Calculations on Cd4 O9 Ta2 (P-3c1, no. 165) with DFT-HSE06 yield a mean atomic volume of 13.0 Å³/atom.
Calculations on Mn2 O9 P2 Ra1 (C2, no. 5) with r²SCAN+U yield a mean atomic volume of 13.8 Å³/atom.
With DFT-r2SCAN, we obtain for S2 Sc3 Se2 (C2/m, no. 12) a mean atomic volume of 21.3 Å³/atom.
Calculations on As1 In4 P3 (Amm2, no. 38) with DFT-r2SCAN yield a mean atomic volume of 26.4 Å³/atom.
With r²SCAN+rVV10, we obtain for As2 Cu2 Sr1 (I4/mmm, no. 139) a mean atomic volume of 18.7 Å³/atom.
With DFT-r2SCAN, we obtain for Hf2 Re2 W3 (I4/mmm, no. 139) a mean atomic volume of 16.8 Å³/atom.
Calculations on B2 Be1 C2 (Pmmn, no. 59) with r²SCAN+rVV10 yield a mean atomic volume of 7.8 Å³/atom.
Calculations on LaGd2CuO6 (P-1) with r²SCAN+U yield a mean atomic volume of 13.7 Å³/atom.
Calculations on L12 Fe3Ni (Pm-3m, no. 221) with DFT-r2SCAN yield a mean atomic volume of 11.7 Å³/atom.
With DFT-r2SCAN, we obtain for Cu2 Li1 Si1 (Fm-3m, no. 225) a mean atomic volume of 11.6 Å³/atom. In the lab, it shows a volume of 12.04 Å³/atom (diffraction).
With DFT-HSE06, we obtain for SrC2-I a mean atomic volume of 19.1 Å³/atom. Experimentally, it has a volume of 19.09 Å³/atom (diffraction).
With r²SCANh, we obtain for monoclinic SrCrO4 a mean atomic volume of 14.2 Å³/atom. As measured, it has a volume of 14.26 Å³/atom (diffraction).
With DFT-HSE06, we obtain for Bi3GaS6 (Cmc21) a mean atomic volume of 24.9 Å³/atom.
Calculations on Al3 C1 Hf3 (Fd-3m, no. 227) with DFT-r2SCAN yield a mean atomic volume of 16.4 Å³/atom.
Calculations on C2 O6 Ti1 (Pa-3, no. 205) with DFT-r2SCAN yield a mean atomic volume of 11.8 Å³/atom.
Calculations on Ag1 Al3 Sb2 Te2 (P-4m2, no. 115) with r²SCAN+rVV10 yield a mean atomic volume of 29.8 Å³/atom.
With DFT-r2SCAN, we obtain for MnFe3 (Pm-3n) a mean atomic volume of 12.2 Å³/atom.
With r²SCAN+rVV10, we obtain for H6 O6 Rb2 Sn1 (R-3, no. 148) a mean atomic volume of 11.0 Å³/atom.
Calculations on shandite-type Ni3Sn2S2 with r²SCAN+rVV10 yield a mean atomic volume of 16.0 Å³/atom. Experimentally, it has a volume of 16.25 Å³/atom (diffraction).
With DFT-r2SCAN, we obtain for F6 Pd1 Zn1 (R-3, no. 148) a mean atomic volume of 12.1 Å³/atom. As measured, it has a volume of 12.10 Å³/atom (diffraction).
With DFT-r2SCAN, we obtain for epsilon-FeSi-type NiSi a mean atomic volume of 11.1 Å³/atom. Measurements on NiSi (Pnma) find a volume of 12.09 Å³/atom (diffraction).
Calculations on Au3Be4 (I4/mmm) with DFT-r2SCAN yield a mean atomic volume of 12.2 Å³/atom.
Calculations on NiMn2V3(PO4)6 (R3) with r²SCAN+U yield a mean atomic volume of 12.1 Å³/atom.
Calculations on Sc2 Sn1 Te4 (C2/m, no. 12) with r²SCAN+rVV10 yield a mean atomic volume of 31.8 Å³/atom.